Q: What does DFT-r2SCAN give for trigonal CdPbTe₂ in P3m1, No. 156?
A: The E_f is -0.4 eV atom⁻¹.

Q: What does DFT-HSE06 give for cuprite (copper(I) oxide)?
A: The calculated direct gap E_g,dir is 2.133 eV.
In the lab, it shows a band gap of 2.1 eV (298 K).

Task: estimate the MACE-MPA-0 (machine-learned potential) result for hexagonal CrNbN₂ in P6̄m2, No. 187.
Answer: mean atomic volume 10 Å^3/atom

Task: estimate the HSE06@PBE result for orthorhombic MgCd₂Zn₃O₆ in C222, No. 21 (-1% biaxial strain in the (010) plane).
Answer: calculated band gap 2.0 eV

Task: estimate the PBEsol+D3 result for Zn4S3Te in P3m1 (remark: without LO-TO splitting).
Answer: maximum zone-center phonon frequency (no LO-TO splitting) 366 cm-1

Task: estimate the DFT-PBE result for monoclinic InGa₅Al₂P₈ in Cm, No. 8.
Answer: mass density 3.691 g/cm³, mean nearest-neighbour distance 2.390 Å, a 26.73 Å, b 3.923 Å, lattice parameter c 6.790 Å and lattice parameter β (conventional cell) 104.7 deg

Task: estimate the DFT-PBEsol result for trigonal InAlPAs in P3m1, No. 156.
Answer: lowest Γ-point phonon frequency excluding acoustic modes (imaginary reported as negative) 63.66 cm-1

Q: What does DFT-PBEsol give for Pb2ScNbO6 in Amm2 (+0.5% uniaxial strain along [100])?
A: The mean atomic volume is 14 Å^3/atom.

Q: What does PBE+U give for monoclinic Cr₂Si₂O₇ in C2/m, No. 12?
A: The maximum local spin moment is 2.940 Bohr magnetons.

Task: estimate the DFT-PBEsol result for NiAs-type magnesium telluride in P6₃/mmc, No. 194 (-1% biaxial strain in the (10-10) plane).
Answer: lattice parameter c 6.739 Å, mass density 4.954 g/cm³, mean nearest-neighbour distance 2.935 Å, shortest Te–neighbor distance in the first coordination shell 2.935 Å, longest Te bond length in the first coordination shell 2.955 Å and ε_⊥ (normal to the (101̄0) plane) 0.840 %
As measured, unstrained MgTe (wurtzite, P63mc) has a density of 3.85 g/cm³.

Q: What does DFT-PBE give for monoclinic Mo₂S₃Se in Pm, No. 6 (remark: doubtful: it includes the strain energy of another functional's geometry)?
A: The E_f is -0.8 eV atom⁻¹.

Task: estimate the DFT-PBEsol result for monoclinic Cd₆ZnSTe₆ in Cm, No. 8.
Answer: conduction-band effective mass 0.06 m0

Task: estimate the GFN1-xTB (tight binding) result for zinc blende indium arsenide (-1.6% biaxial strain in the (001) plane).
Answer: mean atomic volume 28 Å^3/atom
When unstrained InAs (F-43m) is measured, the volume is 27.79 Å³/atom (diffraction).

Q: What does DFT-PBE give for rhombohedral Cd₂SeTe in R3m, No. 160 (-1% biaxial strain in the (0001) plane)?
A: The mean atomic volume is 33 Å^3/atom.

Task: estimate the DFT-PBEsol result for CdBiS2Cl in Pnma.
Answer: conduction-band effective mass 0.41 m0

Q: What does PBE+U give for monoclinic CaMn₅O₈ in C2, No. 5?
A: The a is 8.386 Å, the b is 8.272 Å, the lattice parameter c is 6.520 Å and the lattice parameter β (conventional cell) is 129.9 deg.